Ag<sub>2</sub>Ga<sub>4</sub>Al<sub>3</sub> (space group C2/m) | r2SCAN | Drude plasma frequency 6.58 eV | root-mean-square Fermi velocity 9.99 ×10⁵ m/s | product of resistivity and mean free path 12.2 ×10⁻¹⁶ Ω m² | plasma frequency along the direction where it is lowest 5.28 eV | maximum Drude plasma frequency 7.35 eV | ρλ product along the best axis 10.6 ×10⁻¹⁶ Ω m²
SrYAgF<sub>6</sub> (space group P-31c) | r2SCAN | in-plane electron effective mass m*<sub>ab</sub> 0.63 mₑ | effective electron mass in the c direction 0.69 mₑ
CsPd2Bi (space group Pmmn) | r²SCAN+rVV10 | Pd 4d partial density of states at the Fermi level per eV per Pd atom 0.42 | Bi 6s partial density of states at the Fermi level per eV per Bi atom 0.040 | Bi 6p partial density of states at the Fermi level per eV per Bi atom 1.03
ZrGa6Al (space group Cmmm) | r2SCAN | 3p orbital population per Al atom (occupied states) 1.9 | centre of gravity of the occupied Al 3p states with respect to the Fermi energy -4.33 eV
Tl2PtAs2S6 (space group P-3) | r²SCAN+rVV10 | 6s orbital population per Tl atom (occupied states) 1.9 | occupied Tl 6s band center relative to the valence band maximum -4.32 eV | 6p orbital population per Tl atom (occupied states) 1.0 | 5d orbital population per Pt atom (occupied states) 8.3 | occupied Pt 5d band center relative to the valence band maximum -4.28 eV | 4s orbital population per As atom (occupied states) 1.7
K<sub>4</sub>P<sub>2</sub>O<sub>7</sub> (space group P6<sub>3</sub>/mmc) | r2SCAN | m<sub>h</sub> (∥ ab) 2.5 mₑ
Y<sub>2</sub>Ti<sub>4</sub>Co<sub>3</sub>N<sub>3</sub> (space group C2/c) | r2SCAN | Drude plasma frequency 1.60 eV | root-mean-square Fermi velocity 1.42 ×10⁵ m/s | product of resistivity and mean free path 29.7 ×10⁻¹⁶ Ω m² | plasma frequency along the direction where it is lowest 1.35 eV | maximum Drude plasma frequency 1.82 eV | ρλ product along the best axis 23.7 ×10⁻¹⁶ Ω m²
BaMg<sub>9</sub>Ag<sub>3</sub> (space group C2/m) | r2SCAN | shear modulus G 20.2 GPa | Young's modulus of elasticity 52.5 GPa | Poisson ratio 0.30 | D<sub>calc</sub> 3.79 g/cc | bulk modulus 43.1 GPa | universal anisotropy 1.1
C<sub>10</sub>H<sub>10</sub>Cl<sub>2</sub>HgN<sub>6</sub>O<sub>2</sub> (space group P-1) | r²SCAN+rVV10 | atomic volume 10.7 Å³/atom; vs experiment: volume 11.54 Å³/atom (298 K, diffraction)
MoFe<sub>2</sub>GaN (space group P4/mmm) | r2SCAN | N(E<sub>F</sub>) 0.44 per eV per atom
PbCPH<sub>6</sub>Br<sub>3</sub> (space group Pm) | r²SCAN+rVV10 | convex hull distance ΔE<sub>hull</sub> 3 meV atom⁻¹ | cohesive energy 3.19 eV per atom | D<sub>calc</sub> 3.82 g/cc | ΔE<sub>f</sub> with SOC -0.431 eV per atom
Sr2CmRuO6 (space group P21/c) | HSE06 | theoretical direct band gap 1.63 eV
K<sub>2</sub>PuCl<sub>6</sub> (space group P-1) | r²SCAN+rVV10 shifted to the HSE06 gap | direct-transition absorption onset at α = 1 × 10⁴ cm⁻¹ 3.03 eV | theoretical onset energy in excess of the band gap E<sub>g</sub> 0.11 eV | direct-transition absorption onset at α = 10 × 10⁴ cm⁻¹ 4.38 eV | direct absorption coefficient at 589 nm 0.00 per μm | ideal solar cell efficiency for a 0.5 μm thick absorber with direct absorption only 2.5 %
Ba<sub>3</sub>Pd<sub>4</sub>Au<sub>4</sub> (space group I-43m) | r2SCAN | nearest-neighbour Pd–Au distance 2.61 angstrom | nearest-neighbour Ba–Au distance 3.38 angstrom
YCu<sub>7</sub>O<sub>12</sub> (space group Im-3) | HSE06 | theoretical bandgap energy 1.88 eV
VCrMnIr (space group F-43m) | r2SCAN | N(E<sub>F</sub>) with SOC 0.62 per eV per atom | cohesive energy including spin-orbit coupling 4.77 eV per atom